Formula  Symmetry  Case  Theory  Incompressibility [GPa]  measured
tetragonal BiYO2Te  I4mm  -  SevenNet-l3i5 (machine-learned potential)  64  -
B2 lead selenide  -  -  vdW-DF-cx  56  PbSe (Fm-3m): bulk modulus = 50 GPa
Ag  Fm-3m  -  DFT-PBEsol  119  bulk modulus = 100 GPa (fcc)
trigonal LaScAl2O6  P-3m1  -  DFT-PBEsol  176  -
trigonal ordered HgS0.5Se0.5  P3m1  -  PET-OMat-S (machine-learned potential)  45  -
Mg3Sb2  P-3m1  -  DFT-PBEsol  45  bulk modulus = 38 GPa (trigonal CaAl2Si2-type, 300 K, equation of state fit to powder XRD)
LiBr  F-43m  -  DFT-PBEsol  21  LiBr (Fm-3m): bulk modulus = 23.52 GPa (298 K, isothermal)
trigonal TaRuCN  P3m1  -  PET-OMat-S (machine-learned potential)  243  -
trigonal Sc3Ga2Al3N8  P3m1  -  PET-MAD-S 1.6 (machine-learned potential)  173  -
Na3Li2Cl5  C2/m  -  DFT-PBE  26  -
rhombohedral LiYS2  R-3m  -  DFT-PBEsol  53  -
Pt6GeSi2  P-62m  -  PET-OMAD-S (machine-learned potential)  210  -
cubic palladium monosilicide (PdSi)  P2_13  on the lattice of CoSi  MACE-MPA-0 (machine-learned potential)  551  -
wurtzite InN  P63mc  -  PW91  122  bulk modulus = 125.5 GPa (powder, x-ray diffraction in a diamond-anvil cell)
Ga6SeS5  Cm  -  SevenNet-l3i5+D3(BJ) (machine-learned potential)  39  -
face-centered cubic platinum  -  -  DFT (r2SCAN)  273  bulk modulus = 278 GPa
rhombohedral LiSbTe2  R-3m  -  PET-MAD-S 1.6 (machine-learned potential)  30  -
Ga2AlSb3  P3m1  -  PET-MAD-S 1.6+D3(BJ) (machine-learned potential)  52  -
TiSiN2O  Cc  -  SevenNet-0 (machine-learned potential)  109  -
orthorhombic FePtNi2  Pmmm  -  SevenNet-l3i5 (machine-learned potential)  196  -
trigonal CoNiCu2  P3m1  -  PET-OMat-S (machine-learned potential)  167  -
monoclinic H2CdGeO4  Pm  -  MACE-MPA-0 (machine-learned potential)  109  -
Al2AsSb  P-4m2  -  MACE-MPA-0 (machine-learned potential)  60  -
tetragonal ordered Hf0.5Zr0.5S2  I-4m2  -  DFT-PBEsol  58  -